## Y-Al compound YAl2 (#194)
r2SCAN results
remark: doubtful: the average over energy may be far from the value at the Fermi level itself, and can even change the other way
D(E) averaged from about 0.4 eV below to about 0.4 eV above EF: 0.528 states/eV per atom

## potassium lithium platinum oxide (K2Li2PtO4) (#12), uniaxial [001] strain of -0.5%
MACE-MPA-0 (machine-learned potential) results
strain energy: 0.079 meV/atom
uniaxial tensile stress (negative in compression): -0.400 GPa

## Hf-Rh-Pt compound HfRh2Pt (#123), lattice parameters set to HfRh2Ni values
HSE12 results
remark: without LO-TO splitting
highest phonon wavenumber at q = 0 (without LO–TO splitting): 258 cm⁻¹

## AgLi2PS4 (I-42m), +2.25% shear strain between [100] and [001]
r2SCAN results
lowest Γ-point phonon frequency excluding acoustic modes (imaginary reported as negative): 52.42 cm⁻¹

## tantalum vanadium molybdenum phosphide (TaV2MoP4) (#25)
r2SCAN+D3(BJ)-ATM results
ΔHf: -0.9 eV/atom

## lanthanum gadolinium cobalt boride (LaGdCo6B4) (#191)
BEEF-vdW results
net magnetic moment μ: 0.6 μB/atom

## Li2ScTlS2Se2 (#1), uniaxially strained by -2.25% along [010], zero transverse strain
HSE06 results
remark: without LO-TO splitting
highest phonon wavenumber at q = 0 (without LO–TO splitting): 368 cm⁻¹

## barium manganese germanide (BaMnGe) (#129), -3% equibiaxial strain in (100)
r2SCAN results
D(E) averaged from about 0.2 eV below to about 0.2 eV above EF: 0.572 states/eV per atom
spin polarization ratio near the Fermi energy: 0.32 %
maximum local spin moment: 4.105 μ_B
strain energy: 9.509 meV/atom
⟨σ∥⟩ (tension positive): -1.685 GPa
experiment: unstrained BaMnGe (P4/nmm): ordered moment = 3.7 μB (powder, for Mn, neutron diffraction)

## hafnium arsenide (Hf2As) (#139)
PBEsol results
ΔHf: -0.6 eV/atom

## rutile-type ZrO2 (P42/mnm), at 8 GPa
HSE06+BSE results
lowest direct exciton binding energy: 0.388 eV
real part of the complex refractive index at 589 nm with excitonic effects: 2.267
experiment: ZrO2 (phase not stated) at ambient pressure: refractive index = 2.19

## BaAu3Si (R3m)
BEEF-vdW results
D(E) averaged from about 0.2 eV below to about 0.2 eV above EF: 0.336 states/eV per atom

## cesium rubidium osmium oxide (CsRbOsO4) (#82)
HSE06 results
remark: without LO-TO splitting
highest phonon wavenumber at q = 0 (without LO–TO splitting): 923 cm⁻¹